Calculated properties

Calculations on Sc2LuAlO6 (space group #146) with HSE06 hybrid DFT yield a theoretical band gap of 6.28 eV. With rev-vdW-DF2, we obtain for ReMoS2Se2 (space group #160) a density of states within about 0.2 eV of the Fermi level of 0.513 states/eV per atom. Calculations on W2Mo2S3Te5 (space group #6) (-1.5% uniaxial strain along [100]) with HSE06@PBE yield a theoretical smallest direct gap of 1.383 eV. With DFT (PBE), we obtain for Nb2WCN2 (space group #156) a formation energy of -0.78 eV/atom. Calculations on LiAlTaP3 (space group #40) with DFT (PBEsol) yield a volume of 19.3 Å³/atom. With r2SCAN meta-GGA, we obtain for LaAu3SiAl (space group P2/m) (remark: doubtful: it includes the strain energy of another functional's geometry) a formation energy of -0.58 eV/atom. With DFT (PBE), we obtain for chalcopyrite zinc silicon phosphide (space group #122) a mean electron effective mass of 0.35 m_e. Measurements on it find an electron mass of 0.11 m_e. With DFT (PBEsol), we obtain for Ti2TaC2N (space group #107) a formation energy of -1.19 eV/atom. With B3LYP, we obtain for La2YLuO6 (space group P3m1) (-0.75% biaxial strain in the (0001) plane) a theoretical smallest direct gap of 6.235 eV. Calculations on LaH2F (space group P6/mmm) (+1% uniaxial strain along [11-20]) with MS2 yield a theoretical smallest direct gap of 2.867 eV. With DFT (PBE), we obtain for alpha-GeTe (space group R3m) (remark: without LO-TO splitting) a highest zone-center phonon frequency of 138 cm-1. Experimentally, GeTe (R3m) has a highest zone-centre phonon of 127 cm⁻¹ (rhombohedral ferroelectric, Raman scattering). With DFT (PBEsol), we obtain for CuAu-ordered InGaSb2 (+1% uniaxial strain along [110]) a theoretical band gap of 0.00 eV. Experimentally, unstrained Ga0.5In0.5Sb (alloy, F-43m) has a band gap of 0.34 eV. Calculations on Pb3Se2Te (space group #164) (+1.5% biaxial strain in the (0001) plane) with GFN1-xTB (tight binding) yield a volume of 27.6 Å³/atom. With DFT (PBE), we obtain for Pb2TiMnO6 (space group #123) (-2% biaxial strain in the (001) plane) a net magnetic moment of 0.30 μB/atom. With DFT-LDA, we obtain for Cd (cadmium) (space group #166) (remark: doubtful) a mean Fermi velocity of 13.94 10⁵ m/s. Calculations on Au5Bi (space group R32) with PET-OMAD-S (machine-learned potential) yield a formation energy of 0.05 eV/atom. With SevenNet-l3i5 (machine-learned potential), we obtain for Eu2PtAu (space group #225) (+1.2% biaxial strain in the (001) plane) an energy relative to the unstrained cell of 1.718 meV/atom and a mean in-plane stress, positive in tension of 0.911 GPa. Calculations on GaAl2N3 (space group #8) (+2% uniaxial strain along [100]) with HSE06@PBE yield a theoretical smallest direct gap of 4.314 eV. In the lab, GaAl2N3 (alloy, P63mc) shows a band gap of 4.87 eV (film, optical transmittance and reflectance). With WC, we obtain for Pt2Si (diplatinum silicide) (space group #62) (on the lattice of Ni2Si) a density of states within about 0.4 eV of the Fermi level of 0.268 states/eV per atom. With MS2, we obtain for a two-dimensional crystal of TiTe2 (titanium ditelluride) an ionization energy of 5.32 eV. Calculations on Ga3V3N8 (space group #174) with r²SCAN+rVV10 yield a formation energy of -0.67 eV/atom. Calculations on PbCdSSe (space group #25) with DFT (PBE) yield a volume of 27.5 Å³/atom. With HSE06@PBE, we obtain for In3Ga5N8 (space group #6) (+1.5% biaxial strain in the (001) plane, other dimensions held) a theoretical band gap of 1.74 eV. With DFT (PBE), we obtain for Sc5InN6 (space group #65) (+3% shear strain between [100] and [001]) an energy relative to the unstrained cell of 5.065 meV/atom and a shear stress of 4.584 GPa. Calculations on a two-dimensional crystal of CaZnBr4 with MS2 yield a theoretical band gap of 3.91 eV. With rSCAN, we obtain for Cr2AlTaSe6 (space group R3) a net magnetic moment of 0.41 μB/atom. Calculations on AlBNSb (space group P-6m2) with PBE+D3 yield a shear modulus (Hill average) of 30.69 GPa, a Young's modulus (Hill average) of 79.31 GPa, an elastic constant C11 of 287.9 GPa, an elastic constant C12 of 128.0 GPa, an elastic constant C13 of 6.44 GPa and an elastic constant C33 of 31.00 GPa. With r2SCAN meta-GGA, we obtain for Cu (copper) (space group #139) (remark: doubtful) a mean Fermi velocity of 11.38 10⁵ m/s. With AM05, we obtain for W (tungsten) a volume of 15.7 Å³/atom. When it is measured, the volume is 15.85 Å³/atom (298 K, diffraction). With DFT-LDA, we obtain for Al2B3N5 (space group #5) a theoretical band gap of 3.27 eV. With DFT (PBEsol), we obtain for PdPt (space group #166) a density of states within about 0.2 eV of the Fermi level of 1.761 states/eV per atom and a mean Fermi velocity of 3.623 10⁵ m/s. With DFT (PBEsol), we obtain for AuNiAl4 (space group #66) a volume of 15.3 Å³/atom.